First-principles data

* Pb3S2Se(10-10) surface (P-3m1), slab thickness = 14.6 Å: TPSS ionization energy 4.70 eV
* AlScLa2O6 (R-3): PBEsol (remark: doubtful) mean electron mass 2.36 m_e
* Cd2HgS2Se(11-20) surface (P3m1), slab thickness = 6.3 Å: PBE+D3 ionization energy 5.61 eV
* NiAs-type ZrTe (P63/mmc), Br substituting for Te, 1 in 18: PBE density of states within about 0.4 eV of the Fermi level 0.487 states/eV per atom
* SiGe (Cmc2_1): r2SCAN density 3.929 g/cm³, mean distance to the nearest neighbour 2.396 Å, mean distance from Si to its 4 nearest neighbours 2.400 Å, mean distance from Ge to its 4 nearest neighbours 2.400 Å
* CdSnAsP (Cc): PBE0 calculated band gap 1.23 eV
* LiNbO3-type SnMnO3: PBE (remark: not the ground state) density 6.020 g/cm³, mean distance to the nearest neighbour 2.086 Å, lattice constant a 5.440 Å, lattice constant c 14.31 Å, mean distance from Sn to its 6 nearest neighbours 2.121 Å
* CrTiN2 (P4/mmm): PBE energy of formation -1.09 eV/atom
* AlYO3 (Imma), Ca substitutional on Y (Ca_Y), substituted fraction x = 1/8: PET-OMat-S (machine-learned potential) substitution energy 2.43 eV
* PdNi5, (100) film, about 8 Å thick ({110} on the underlying cubic axes), with Co for the outermost Ni: PBEsol work function 4.45 eV
* rhombohedral GeSe, sheet, 1-layer: rev-vdW-DF2 mean distance to the nearest neighbour 2.554 Å, height between the outermost atoms 1.447 Å, lattice constant a 3.645 Å
* WMoS3Se (P3m1), Bi substituting for S (site 2 of 3), 8.33% Bi: HSE06 calculated widest gap near the Fermi level 0.933 eV, calculated gap between filled and empty levels 0.000 eV
* GeSi3C (P1), O substitutional on C (O_C) (next to 3 Ge and 1 Si), substituted fraction x = 1/6: r2SCAN density of states within about 0.4 eV of the Fermi level 0.054 states/eV per atom
* AlScY2N4(11-20) surface (R3m), slab thickness = 4.9 Å: PBEsol surface energy 2.51 J/m2
* LiZrSiP (P4/nmm), Cd substituting for Li, 1 in 8: LDA lattice constant a 3.552 Å, lattice constant c 9.668 Å, mean distance from the doped site to its 8 nearest neighbours 2.563 Å, change in volume per atom 1.610 %
* Li4SSe (R-3m): revTPSS calculated smallest direct gap 3.655 eV
* BiSb3Se3Te3 (Cm), neutral vacancy on the Sb sublattice (V_Sb) (site 3 of 3), 30-atom supercell: LDA calculated widest gap near the Fermi level 0.326 eV, calculated gap between filled and empty levels 0.000 eV
* hcp Zn (P63/mmc), (0001) surface, 16.8 Å film: PBEsol work function 4.34 eV; vs experimental value: work function = 4.4 eV (single crystal, (0001) face, photoemission)
* Ga2InSbAs2(11-20) surface (P3m1), slab thickness = 6.4 Å: PBE calculated band gap 0.34 eV
* Au3Cu (P4/mmm), (110) surface, 8.1 Å film: PBEsol work function 5.09 eV
* GeSnO4(010) surface (Cmmm), slab thickness = 10.0 Å: r2SCAN mean distance to the nearest neighbour 1.930 Å, distance between the film's outermost nuclei 9.014 Å, shortest distance between two atoms 1.844 Å
* Sc2Te3 (R-3m), sheet, 2 monolayers: LAK ionization energy 5.42 eV
* TiTaAlC (P63mc), (11-20) surface, 7.7 Å film: PBE density of states within about 0.2 eV of the Fermi level 0.624 states/eV per atom
* Al4GaP2Sb3 (Cm), Te substitutional on P (Te_P) (site 1 of 2), substituted fraction x = 1/6: PBEsol lattice constant a 7.310 Å, lattice constant b 4.208 Å, lattice constant c 17.14 Å, mean distance from the doped site to its 4 nearest neighbours 2.768 Å, change in volume per atom 2.744 %